Computed values

1. Hg2SeTe (R3m, no. 160): r²SCAN a-axis lattice constant 4.514 Å, lattice parameter c 44.16 Å, D_calc 7.770 g/cm³, mean distance to the closest neighbouring atom 2.734 Å, shortest Se nearest-neighbour distance 2.668 Å, first-shell Se bond distance (max.) 2.728 Å
2. ZrTiSe2Te2 (P3m1), +0.5% uniaxial strain along [11-20]: r²SCAN+D3(BJ) a-axis lattice constant 3.776 Å, lattice parameter c 12.87 Å, D_calc 5.753 g/cm³, mean distance to the closest neighbouring atom 2.687 Å, shortest Te nearest-neighbour distance 2.806 Å, first-shell Te bond distance (max.) 2.895 Å
3. nickel tungsten oxide NiWO4 (P-1, no. 2): r²SCAN (remark: not the ground state; doubtful: two programs disagree under PBEsol) a-axis lattice constant 4.583 Å
4. InAl3P2As2 (R3m, no. 160), pressurized to 4 GPa: r²SCAN a-axis lattice constant 3.957 Å, lattice parameter c 38.78 Å, D_calc 3.862 g/cm³, mean distance to the closest neighbouring atom 2.379 Å, shortest In nearest-neighbour distance 2.472 Å, first-shell In bond distance (max.) 2.588 Å
5. Ga2AlBP4 (R3m, no. 160): r²SCAN a-axis lattice constant 3.709 Å, lattice parameter c 36.65 Å, D_calc 3.435 g/cm³, mean distance to the closest neighbouring atom 2.212 Å, shortest Ga nearest-neighbour distance 2.307 Å, first-shell Ga bond distance (max.) 2.351 Å
6. rubidium lithium tungsten oxide RbLiWO4 (I-4, no. 82): r²SCAN a-axis lattice constant 5.775 Å, lattice parameter c 7.827 Å, D_calc 4.329 g/cm³, mean distance to the closest neighbouring atom 1.966 Å
7. intermetallic VAu4 (I4/mmm, no. 139), under biaxial strain of +1.5% in the (001) plane: r²SCAN a-axis lattice constant 2.896 Å, lattice parameter c 19.98 Å, D_calc 16.63 g/cm³, mean distance to the closest neighbouring atom 2.801 Å, shortest Au nearest-neighbour distance 2.738 Å, first-shell Au bond distance (max.) 2.954 Å
8. ZnSiN2 (P3m1, no. 156), pressurized to 9 GPa: r²SCAN a-axis lattice constant 2.998 Å, lattice parameter c 5.155 Å, D_calc 5.025 g/cm³, mean distance to the closest neighbouring atom 1.758 Å, shortest Zn nearest-neighbour distance 1.921 Å, first-shell Zn bond distance (max.) 2.047 Å
9. LaZn2GaGe (Imm2): r²SCAN a-axis lattice constant 4.315 Å, unit cell dimension b 4.345 Å, lattice parameter c 10.46 Å, D_calc 6.979 g/cm³, mean distance to the closest neighbouring atom 2.635 Å
10. InTaO4 (Cmmm): r²SCAN a-axis lattice constant 6.754 Å, unit cell dimension b 6.981 Å, lattice parameter c 3.144 Å, D_calc 8.059 g/cm³, mean distance to the closest neighbouring atom 2.004 Å, shortest In nearest-neighbour distance 2.119 Å
11. chalcopyrite CuInS2 (I-42d, no. 122): r²SCAN a-axis lattice constant 5.521 Å, lattice parameter c 11.13 Å, D_calc 4.747 g/cm³, mean distance to the closest neighbouring atom 2.356 Å, average distance d_avg from In to the 4 nearest atoms 2.490 Å; vs observed: a = 5.51 Å (chalcopyrite), density = 4.75 g/cm³ (chalcopyrite)
12. Sn2PtS4Se2 (C2/m): r²SCAN+D3(BJ) a-axis lattice constant 13.06 Å, unit cell dimension b 3.684 Å, lattice parameter c 8.848 Å, D_calc 5.813 g/cm³, mean distance to the closest neighbouring atom 2.483 Å, angle between the a and c axes of the conventional cell 105.4 deg
13. BaSrAg4Ge2Si2 (Amm2): r²SCAN a-axis lattice constant 6.373 Å, unit cell dimension b 6.388 Å, lattice parameter c 10.62 Å, D_calc 6.591 g/cm³, mean distance to the closest neighbouring atom 2.693 Å, shortest Ba nearest-neighbour distance 3.387 Å
14. lanthanum palladium oxide La2Pd2O5 (P42/m, no. 84): r²SCAN a-axis lattice constant 6.710 Å, lattice parameter c 5.625 Å, D_calc 7.482 g/cm³, mean distance to the closest neighbouring atom 2.145 Å, average distance d_avg from La to the 8 nearest atoms 2.554 Å; vs observed: a = 6.703, c = 5.63 Å (diffraction), density = 7.555 g/cm³ (powder, X-ray)
15. HfZrS2Se2 (P1, no. 1): r²SCAN+D3(BJ) a-axis lattice constant 3.708 Å, unit cell dimension b 6.425 Å, lattice parameter c 7.079 Å, D_calc 5.684 g/cm³, mean distance to the closest neighbouring atom 2.585 Å, average distance d_avg from Zr to the 6 nearest atoms 2.625 Å
16. potassium platinum selenide K2Pt3Se4 (Fmmm, no. 69): HSE06 a-axis lattice constant 6.550 Å, unit cell dimension b 11.32 Å, lattice parameter c 13.12 Å, D_calc 6.683 g/cm³, mean distance to the closest neighbouring atom 2.720 Å, average distance d_avg from K to the 15 nearest atoms 3.759 Å
17. Pt8Cu (I4/mmm): r²SCAN a-axis lattice constant 8.289 Å, lattice parameter c 3.907 Å, D_calc 20.09 g/cm³, mean distance to the closest neighbouring atom 2.714 Å
18. magnesium zinc oxide Mg3ZnO4 (Cmmm, no. 65): r²SCAN a-axis lattice constant 5.959 Å, unit cell dimension b 8.430 Å, lattice parameter c 2.985 Å, D_calc 4.481 g/cm³, mean distance to the closest neighbouring atom 2.096 Å, shortest Mg nearest-neighbour distance 2.083 Å
19. calcium gallium oxide Ca3GaO (Pm-3m, no. 221): r²SCAN a-axis lattice constant 4.769 Å, D_calc 3.153 g/cm³, mean distance to the closest neighbouring atom 2.582 Å, average distance d_avg from Ga to the 12 nearest atoms 3.372 Å
20. SeTe2 (P1, no. 1): HSE06+D3 a-axis lattice constant 4.521 Å, unit cell dimension b 7.101 Å, lattice parameter c 7.114 Å, D_calc 5.684 g/cm³, mean distance to the closest neighbouring atom 2.617 Å, shortest Se nearest-neighbour distance 2.579 Å
21. SrRu2S4O2 (C2): r²SCAN a-axis lattice constant 5.840 Å, unit cell dimension b 10.19 Å, lattice parameter c 5.744 Å, D_calc 4.387 g/cm³, mean distance to the closest neighbouring atom 2.160 Å, angle between the a and c axes of the conventional cell 94.73 deg
22. ICl3 (P-1, no. 2): HSE06+D3 a-axis lattice constant 5.626 Å, unit cell dimension b 5.971 Å, lattice parameter c 8.554 Å, D_calc 2.886 g/cm³, mean distance to the closest neighbouring atom 2.437 Å, shortest I nearest-neighbour distance 2.345 Å; vs observed: a = 5.48 Å (X-ray diffraction, on the paper's own axes), density = 3.19 g/cm³
23. gadolinium thallium sulfide GdTlS2 (R-3m, no. 166): PBEsol a-axis lattice constant 4.008 Å, lattice parameter c 22.05 Å, D_calc 6.915 g/cm³, mean distance to the closest neighbouring atom 2.859 Å, average distance d_avg from Tl to the 6 nearest atoms 3.183 Å; vs observed: a = 4.048, c = 22.4 Å (diffraction)
24. TlSbTeO6 (P312, no. 149), under biaxial strain of +2% in the (0001) plane: r²SCAN a-axis lattice constant 5.366 Å, lattice parameter c 6.148 Å, D_calc 5.955 g/cm³, mean distance to the closest neighbouring atom 2.067 Å, shortest Te nearest-neighbour distance 1.959 Å, first-shell Te bond distance (max.) 1.959 Å